| Compound | Symmetry | Case | Method | Result | experiment |
|---|---|---|---|---|---|
| 1T-PtSe$_{2}$ | - | Cl replacing Se ($\mathrm{Cl_{Se}}$), on 1 of 18 sublattice sites | PBE+D3(BJ) | lattice parameter along the a axis 3.766 Å; length of lattice vector c 4.864 Å; ⟨d$_{NN}$⟩ (dopant site, 3-fold coordination) 2.593 Å; relative variation of the volume per atom 0.536 % | - |
| rhombohedral ZnSnO$_{3}$ | R3c | Ta replacing Sn ($\mathrm{Ta_{Sn}}$), on 1 of 8 sublattice sites | PBE | lattice parameter along the a axis 5.361 Å; length of lattice vector c 14.29 Å; ⟨d$_{NN}$⟩ (dopant site, 6-fold coordination) 2.025 Å; relative variation of the volume per atom 0.930 % | - |
| tetragonal BaAl$_{2}$Te$_{4}$ | I422 | - | PBEsol | lattice parameter along the a axis 8.462 Å; length of lattice vector c 6.649 Å; mass per unit volume 4.894 g/cm3; average nearest-neighbor distance 2.768 Å; smallest interatomic separation 2.637 Å | - |
| SiS$_{2}$ | - | In replacing Si ($\mathrm{In_{Si}}$) in a sheet, on 1 of 8 sublattice sites | PBE | lattice parameter along the a axis 6.060 Å; length of lattice vector b 7.952 Å; vertical distance between the top and bottom atoms 3.704 Å; ⟨d$_{NN}$⟩ (dopant site, 4-fold coordination) 2.497 Å; per-atom area change ΔA/A$_{0}$ 0.079 % | - |
| monoclinic SnSiGe$_{2}$ | Pm | Sb replacing Ge ($\mathrm{Sb_{Ge}}$) (site 4 of 6), 16.7% Sb substitution | r²SCAN | lattice parameter along the a axis 7.298 Å; length of lattice vector b 4.175 Å; length of lattice vector c 10.27 Å; ⟨d$_{NN}$⟩ (dopant site, 4-fold coordination) 2.798 Å; relative variation of the volume per atom 4.619 % | - |
| Mo2SSeTe2 | P3m1, no. 156 | Bi incorporated on the S sublattice, 1-in-4 replacement | PBE+D3(BJ) | lattice parameter along the a axis 3.376 Å; length of lattice vector c 13.08 Å; ⟨d$_{NN}$⟩ (dopant site, 3-fold coordination) 2.807 Å; relative variation of the volume per atom 2.585 % | - |
| NiCu$_{2}$ | - | slab model of the (111) surface, with a thickness of about 13 Å | PBE | lattice parameter along the a axis 3.889 Å; average nearest-neighbor distance 2.350 Å; vertical distance between the top and bottom atoms 10.49 Å | - |
| tetragonal CaPd$_{2}$As$_{2}$ | I4/mmm | - | r²SCAN | lattice parameter along the a axis 4.302 Å; length of lattice vector c 10.25 Å; mass per unit volume 7.053 g/cm3; average nearest-neighbor distance 2.650 Å; smallest interatomic separation 2.455 Å | a = 4.282, c = 10.088 Å (ThCr2Si2-type, collapsed tetragonal, powder XRD) |
| tetragonal NaAuF$_{4}$ | I4/mcm | Mg replacing Au ($\mathrm{Mg_{Au}}$), on 1 of 4 sublattice sites | PBE | lattice parameter along the a axis 5.618 Å; length of lattice vector c 10.77 Å; ⟨d$_{NN}$⟩ (dopant site, 4-fold coordination) 1.945 Å; relative variation of the volume per atom -4.495 % | - |
| rhombohedral Hf$_{2}$CO | R$\bar{3}$m | Ta replacing Hf ($\mathrm{Ta_{Hf}}$), on 1 of 14 sublattice sites | r²SCAN | lattice parameter along the a axis 3.240 Å; length of lattice vector c 16.02 Å; ⟨d$_{NN}$⟩ (dopant site, 6-fold coordination) 2.292 Å; relative variation of the volume per atom -0.571 % | - |
| Bi$_{2}$InSbTe$_{6}$ | - | free-standing 2D crystal | PBEsol | lattice parameter along the a axis 4.286 Å; length of lattice vector b 7.428 Å; vertical distance between the top and bottom atoms 7.367 Å | - |
| SnSeTe | P3m1 | - | PBE+D3(BJ) | lattice parameter along the a axis 4.132 Å; length of lattice vector c 5.496 Å; mass per unit volume 6.648 g/cm3; average nearest-neighbor distance 2.899 Å; mean interlayer distance 5.496 Å | - |